We ran r2SCAN+U on SrCo$_{2}$O$_{4}$ [P2$_{1}$/m] and found that its modulus of rigidity (G) is 71 GPa and its tensile modulus is 185 GPa.
We ran DFT-r2SCAN on lead metagermanate [Pm$\bar{3}$m] and found that its modulus of rigidity (G) is 120 GPa and its tensile modulus is 298 GPa.
We ran DFT-r2SCAN on LiMgAlH6 [P321] and found that its modulus of rigidity (G) is 35 GPa and its tensile modulus is 84 GPa.
When La2AgPaO6 [P63/mmc] is calculated with DFT-r2SCAN, the modulus of rigidity (G) is 32.8 GPa and the tensile modulus is 91 GPa.
When RbKO [R$\bar{3}$m] is calculated with r2SCAN+rVV10, the modulus of rigidity (G) is 12.7 GPa and the tensile modulus is 33.6 GPa.
When w-boron arsenide is calculated with DFT-r2SCAN, the modulus of rigidity (G) is 139 GPa and the tensile modulus is 314 GPa. In the lab, BAs (cubic, F-43m) shows a Young's modulus of 388 GPa (single crystal). In the lab, BAs (zinc blende, F-43m) shows a shear modulus of 128 GPa (single crystal, from measured elastic constants).
We ran r2SCAN+U on perovskite potassium nickel trifluoride [Pm$\bar{3}$m] and found that its modulus of rigidity (G) is 46 GPa and its tensile modulus is 117 GPa. In experiments on it, the shear modulus is 45.6 GPa (perovskite, 298 K, Hill average of measured single-crystal constants, ultrasonic pulse).
When LiCuAl$_{5}$ [P4/mmm] is calculated with DFT-r2SCAN, the modulus of rigidity (G) is 39 GPa and the tensile modulus is 100 GPa.
We ran DFT-r2SCAN on LaCuGe$_{2}$ [Cmcm] and found that its modulus of rigidity (G) is 47 GPa and its tensile modulus is 119 GPa.
When Sn$_{3}$Se$_{2}$S$_{4}$ [P$\bar{3}$m1] is calculated with r2SCAN+rVV10, the modulus of rigidity (G) is 21.7 GPa and the tensile modulus is 53.7 GPa.
When rhombohedral BaTiO3 [R3m] is calculated with DFT-r2SCAN, the modulus of rigidity (G) is 52 GPa and the tensile modulus is 135 GPa. Measurements on BaTiO3 (P4mm) find a Young's modulus of 110 GPa (ceramic, poled). Measurements on BaTiO3 (tetragonal, P4mm) find a shear modulus of 67 GPa (polycrystal, 293 K, isotropic average from single-crystal data).
We ran r2SCAN+rVV10 on zirconia [P2$_{1}$/m] and found that its modulus of rigidity (G) is 73.8 GPa and its tensile modulus is 193 GPa. Experiment gives ZrO2 (baddeleyite, P21/c) a shear modulus of 97 GPa. Experiment gives ZrO2 (phase not stated) a Young's modulus of 210 GPa (approximate).